According to DFT-PBEsol, tetragonal thallium indium diselenide (I4/mcm) (remark: without LO-TO splitting) has a highest-frequency Γ mode without LO–TO splitting of 229 1/cm.
According to PET-OMat-S (machine-learned potential), rhombohedral GaN$_4$Sc$_3$ (R$\bar{3}$m) has an enthalpy of formation of -1.47 eV/atom.
As measured, NiSi (Pnma) has a highest zone-centre phonon of 398 cm⁻¹ (film, Raman scattering at room temperature). At the DFT-PBEsol level, MnP-type nickel monosilicide (remark: without LO-TO splitting) shows a highest-frequency Γ mode without LO–TO splitting of 410 1/cm.
At the LDA+SOC level, hexagonal SSb (P6$_3$/mmc) shows a computed E$_g$ of 0.00 eV.